DFT results

Ag2 Ba2 Se5 Th1 in C2/m
functional: vdW-DF2
calculated smallest direct gap: 1.470 eV

RuPSe in P21/c, (010) surface, 11.8 Å film
functional: MS1
calculated smallest direct gap: 0.500 eV

Ag1 K2 S4 V1 in Fddd, (010) face, 12.8 Å thin film
functional: HISS
calculated smallest direct gap: 2.358 eV

Bi2 O6 Zn1 in P-31m
functional: HSE06
calculated smallest direct gap: 1.492 eV
observed: Bi2 O6 Zn1 (P42/mnm): band gap = 1.8 eV (approximate, n-type conducting)

Li9BiSb2 in Immm, (001) surface, 6.9 Å film
functional: HSE06
calculated smallest direct gap: 0.935 eV

Hf3 S3 Se5 Ti1 in Pm, two-dimensional (2D) nanosheet, N = 2 layers
functional: HISS
calculated smallest direct gap: 1.322 eV
hole mass (harmonic mean over directions): 0.207 m_e

Al1 O4 V1 in C2/m
functional: PBEsol
calculated smallest direct gap: 2.369 eV

Al2 As3 Ga1 in Pmn2_1, (100) face, 4.0 Å thin film
functional: HISS
calculated smallest direct gap: 2.961 eV

Ge1 K1 Te3 in P-1, (001) face, 19.6 Å thin film
functional: HSEsol+SOC
calculated smallest direct gap: 0.397 eV

CuAsTe3 in Cmc21, (110) surface, 12.4 Å film
functional: optPBE-vdW
calculated smallest direct gap: 0.383 eV

Al1 N1 in P4_2/mnm, (110) face, 13.1 Å thin film
functional: HLE17
calculated smallest direct gap: 3.283 eV
observed: Al1 N1 (F-43m): smallest direct gap = 5.93 eV (film, spectroscopic ellipsometry)

Lu2 O7 Si2 in P2_1/c
functional: PBEsol+D3
calculated smallest direct gap: 4.777 eV
observed: Lu2 O7 Si2 (C2/m): optical gap = 7.15 eV (10 K, exciton peak in synchrotron VUV luminescence excitation)